Simulation summary

ordered MoSe$_{1.5}$Te$_{0.5}$ in P3m1, No. 156, uniaxial [11-20] strain of -1% / TASK / computed band gap 0.86 eV; vs expt.: MoSe1.5Te0.5 (alloy, P63/mmc): optical gap = 1.42 eV (1 layer, photoluminescence peak)
WTa$_{3}$C$_{2}$N$_{2}$ in Cm, No. 8, ε$_{biax}$ = -2.4% in the (100) plane / TPSS / computed band gap 0.00 eV
Al$_{3}$Ru$_{2}$Ti$_{3}$ in Pmm2, No. 25, ε = +1.6% along [100], all other strain components zero / r²SCAN / computed band gap 0.00 eV
CuAlCr4S8 in F-43m / GGA-PBE (remark: doubtful: the gap is so narrow that the bands may be crossed or inverted) / computed band gap 0.08 eV